hafnium monosilicide (Cmcm); PBE; DOS within ~0.4 eV of EF 0.362 states/eV per atom
rock salt titanium monocarbide, lattice fixed to that of TiN; WC; DOS within ~0.2 eV of EF 0.146 states/eV per atom
Pt3Si7 (Im-3m); SevenNet-0 (machine-learned potential); cell volume per atom 15.8 Å³/atom
BiMnVO6 (P42nm); PBE+U; E_f -1.87 eV atom⁻¹
ordered Si0.5Ge0.5 (R-3m), (0001) biaxial strain, ε = -0.75%; PBEsol (remark: doubtful: the gap is so narrow that the bands may be inverted); directionally averaged hole effective mass (harmonic mean) 0.108 mₑ
Co2PtNi (Cmmm), uniaxial [001] strain of -2.25%; PBEsol; cell volume per atom 11.6 Å³/atom
AgAu5Sn2 (Pm); LDA; DOS within ~0.2 eV of EF 0.262 states/eV per atom
2H-carborundum, uniaxial [11-20] strain of -1.5%; rev-vdW-DF2; cell volume per atom 10.4 Å³/atom; vs observed: unstrained SiC (P63mc): volume 10.34 Å³/atom (diffraction)
Na2YTe2F (Cmmm); GW (G0W0@PBE); theoretical energy band gap 1.91 eV
tetragonal SrC2 (I4/mmm), -3% uniaxial strain along [110]; PET-OMAD-S (machine-learned potential); lowest ω_opt(Γ) (< 0 if imaginary) 171.1 cm-1
Ca3Hg2 (P4/mbm), (110) biaxial strain, ε = +1.5%; r2SCAN; DOS within ~0.2 eV of EF 0.745 states/eV per atom
In2GaAlP4 (P-4m2); GW (G0W0@PBE); theoretical energy band gap 1.97 eV; vs observed: Al0.25Ga0.25In0.5P (alloy, F-43m): band gap 2.25 eV (disordered alloy, at direct-indirect crossover composition)